Computed values

## tetragonal BaTiO3 (P4mm)
DFT (PBE) results
volume per atom: 13.4 Å³ per atom
experiment: volume 12.86 Å³/atom (diffraction)

## Ga2GeSiO7 (#8)
SevenNet-l3i5 (machine-learned potential) results
remark: doubtful: it relaxed to a cell whose proportions differ from the given one's by over 8%
volume per atom: 11.4 Å³ per atom

## ordered Sn0.5Si0.5O2 (#88)
CHGNet 0.3.0 (machine-learned potential) results
volume per atom: 10.1 Å³ per atom

## Hf3GeO8 (#65)
DFT (PBEsol) results
volume per atom: 10.2 Å³ per atom